{"formula": "sulvanite-type Cu3VTe4", "xc": "the study of doping limits (r²SCAN, against HSE06's band edges)", "p-type Fermi-level pinning energy above the valence-band maximum [eV]": -0.31, "n-type doping limit (E_CBM − EF) [eV]": -0.15}
{"formula": "Ni3IrSe8", "sg": "R-3", "xc": "r²SCAN", "formation energy from the elements [eV atom⁻¹]": -0.32}
{"formula": "Cu5S3", "sg": "P6_3/mmc", "xc": "PBEsol", "formation energy from the elements [eV atom⁻¹]": -0.13}
{"formula": "LiSrSb", "sg": "Pnma", "xc": "r²SCAN", "cell volume per atom [Å³ per atom]": 27.5, "lab value": "volume = 27.29 Å³/atom (diffraction)"}
{"formula": "NaAu(SO4)2", "sg": "P2_1/c", "xc": "HSE06", "theoretical minimum direct energy gap [eV]": 3.53, "theoretical band gap with SOC [eV]": 3.58}
{"formula": "Ni5Ir10Au3", "sg": "P-3m1", "xc": "r²SCAN", "cell volume per atom [Å³ per atom]": 13.9}
{"formula": "Cs2Zn3S4", "sg": "Ibam", "xc": "r²SCAN", "magnetic moment per atom [Bohr magnetons per atom]": 0.00}
{"formula": "Cs2ZrO3", "sg": "Cmcm", "xc": "r²SCAN", "cell volume per atom [Å³ per atom]": 21.8}
{"formula": "ordered In0.5Ga0.5S", "sg": "C2/c", "xc": "HSE06", "theoretical minimum direct energy gap [eV]": 2.02, "theoretical band gap with SOC [eV]": 1.97}
{"formula": "Ba9In3O2", "sg": "P-3m1", "xc": "r²SCAN", "cell volume per atom [Å³ per atom]": 37.3}
{"formula": "cuprite (Cu2O)", "case": "(1 1 1) facet", "xc": "r²SCAN+U+rVV10", "ionization potential [eV]": 5.47, "lab value": "ionisation energy = 5.78 eV ((111) face, 90 K, 6 eV laser photoemission)"}
{"formula": "Ca4IrGa12", "sg": "Im-3m", "case": "(1 0 0) facet", "xc": "r²SCAN", "surface energy per unit area [J m-2]": 0.76}
{"formula": "AsPSe3", "sg": "P2_1/c", "case": "(0 1 0) facet", "xc": "r²SCAN+D4", "ionization potential [eV]": 5.54}
{"formula": "ordered InAs0.125P0.875", "sg": "F-43m", "xc": "r²SCAN+rVV10", "cell volume per atom [Å³ per atom]": 25.8}
{"formula": "BaV15F48", "sg": "P-1", "xc": "r²SCAN+U", "formation energy from the elements [eV atom⁻¹]": -3.20}
{"formula": "NiSn", "sg": "C2/m", "xc": "r²SCAN", "cell volume per atom [Å³ per atom]": 16.4, "lab value": "NiSn (P63/mmc): volume = 18.18 Å³/atom (diffraction)"}